First-principles data

When SnTeS<sub>4</sub> (space group C2/m, No. 12) is calculated with r2SCAN+rVV10, the volume is 24.0 Å3/atom.
We ran r²SCAN on Eu2Tl3In (space group P3m1) and found that its volume is 29.6 Å3/atom.
We ran r2SCAN+U on Mg<sub>30</sub>CoVO<sub>32</sub> (space group P4/mmm, No. 123) and found that its volume is 9.3 Å3/atom.
We ran r2SCAN+U on BaCoTaO<sub>5</sub> (space group C2/c, No. 15) and found that its volume is 14.4 Å3/atom.
When Mg<sub>5</sub>Pd<sub>6</sub>Si (space group Cmmm, No. 65) is calculated with r²SCAN, the volume is 15.3 Å3/atom.
We ran r²SCAN on Sc<sub>2</sub>FeGe<sub>2</sub> (space group Pbam, No. 55) and found that its volume is 17.4 Å3/atom.
When MgPdZn<sub>2</sub> (space group I4/mmm, No. 139) is calculated with r²SCAN, the volume is 14.8 Å3/atom.
We ran r2SCAN+U on K<sub>2</sub>NpSnBr<sub>8</sub> (space group P2/m, No. 10) and found that its volume is 38.8 Å3/atom.
When Ce<sub>6</sub>WO<sub>12</sub> (space group R-3, No. 148) is calculated with r2SCAN+U, the volume is 15.2 Å3/atom.
We ran r²SCAN on GdNi12B6 (space group Cmc21) and found that its volume is 10.0 Å3/atom.
When Y2In3SnTe6 (space group C2/m) is calculated with r2SCAN+rVV10, the volume is 32.2 Å3/atom.
We ran r²SCAN on HfMn<sub>5</sub>Al<sub>7</sub> (space group Imm2, No. 44) and found that its volume is 14.7 Å3/atom.
When TiV<sub>2</sub>Mo<sub>5</sub> (space group I4/mmm, No. 139) is calculated with r²SCAN, the volume is 14.9 Å3/atom.
We ran r²SCAN on AgInGeO4 (space group I-4) and found that its volume is 16.4 Å3/atom.
We ran r²SCAN on YCo<sub>3</sub>P<sub>2</sub> (space group Pmmn, No. 59) and found that its volume is 12.9 Å3/atom.
We ran r²SCAN on TaPtCuZn (space group F-43m, No. 216) and found that its volume is 14.7 Å3/atom.
We ran r²SCAN on LiCe<sub>2</sub>O<sub>2</sub>S<sub>2</sub> (space group C2/m, No. 12) and found that its volume is 17.2 Å3/atom.
When Hf<sub>5</sub>Co<sub>2</sub> (space group C2/c, No. 15) is calculated with r²SCAN, the volume is 19.0 Å3/atom.
We ran r2SCAN+rVV10 on Sr4RhCl3 (space group P2/c) and found that its volume is 30.5 Å3/atom.
We ran r2SCAN+rVV10 on Li<sub>2</sub>ScNpCl<sub>8</sub> (space group P2/m, No. 10) and found that its volume is 23.9 Å3/atom.
We ran r2SCAN+rVV10 on KAgHgBr<sub>6</sub> (space group P1, No. 1) and found that its volume is 31.0 Å3/atom.
We ran r2SCAN+rVV10 on C<sub>10</sub>H<sub>10</sub>N<sub>4</sub>S (space group P-1, No. 2) and found that its volume is 9.8 Å3/atom.
We ran r2SCAN+rVV10 on C10H16Li4N2O10 (space group P-1) and found that its volume is 8.3 Å3/atom. In experiments on it, the volume is 9.04 Å³/atom (295 K, diffraction).
We ran r²SCAN on SrNi<sub>2</sub>Al<sub>5</sub> (space group Immm, No. 71) and found that its volume is 17.4 Å3/atom.